Simulation summary

At the PBE+D3(BJ) level, 1T-PtSe₂ (P-3m1) (3 GPa) shows a minimum optical phonon frequency ω_min at the Γ point (imaginary modes negative) of 163.3 cm-1. At the PBE+D3(BJ) level, cubic Ag₂HgGe (F-43m) shows a minimum optical phonon frequency ω_min at the Γ point (imaginary modes negative) of 65.81 cm-1. According to PET-OMAD-S (machine-learned potential), GaAlSb2 (R3m) (-2.4% biaxial strain in the (0001) plane) has a minimum optical phonon frequency ω_min at the Γ point (imaginary modes negative) of 42.92 cm-1. At the EAM (force field) level, TiW (Cmmm) (+2% biaxial strain in the (001) plane, other dimensions held) shows a minimum optical phonon frequency ω_min at the Γ point (imaginary modes negative) of 89.83 cm-1. According to MACE-MPA-0 (machine-learned potential), CsReS4 (I41/amd) has a minimum optical phonon frequency ω_min at the Γ point (imaginary modes negative) of -29.08 cm-1. According to DFT-PBEsol, a 2D slab of ZrTe₂ (+6% in-plane biaxial strain) has a minimum optical phonon frequency ω_min at the Γ point (imaginary modes negative) of 98.57 cm-1. At the MACE-MPA-0 (machine-learned potential) level, gamma-MoC (ε_[0001] = -1%, uniaxial) shows a minimum optical phonon frequency ω_min at the Γ point (imaginary modes negative) of 443.6 cm-1. At the Tersoff (force field) level, trigonal GeSi₃ (P3m1) (+3% biaxial strain in (0001), no Poisson relaxation) shows a minimum optical phonon frequency ω_min at the Γ point (imaginary modes negative) of 139.7 cm-1. According to PET-MAD-S 1.6 (machine-learned potential), orthorhombic HfPtSi₂ (Pmn2₁) has a minimum optical phonon frequency ω_min at the Γ point (imaginary modes negative) of 75.53 cm-1. According to MACE-MPA-0 (machine-learned potential), tetragonal KScTi₂O₆ (I-42m) has a minimum optical phonon frequency ω_min at the Γ point (imaginary modes negative) of -219.3 cm-1. At the PET-OMAD-S+D3(BJ) (machine-learned potential) level, wurtzite InSb (P63mc) (+2.4% biaxial strain in the (11-20) plane) shows a minimum optical phonon frequency ω_min at the Γ point (imaginary modes negative) of 30.10 cm-1. At the DFT-PBEsol level, rhombohedral Pb₂ZrTiO₆ (R3m) shows a minimum optical phonon frequency ω_min at the Γ point (imaginary modes negative) of -67.21 cm-1, a mean clamped-ion dielectric constant of 6.916, a n_avg (long-wavelength limit, mean over directions) of 2.630 and a birefringence (ne − no) of -0.094. In the lab, PbZr0.5Ti0.5O3 (alloy, P4mm) shows a refractive index of 2.54 (film, ellipsometry at 633 nm). In the lab, PbZr0.5Ti0.5O3 (perovskite, P4mm) shows an electronic permittivity of 5.64 (film, spectroscopic ellipsometry).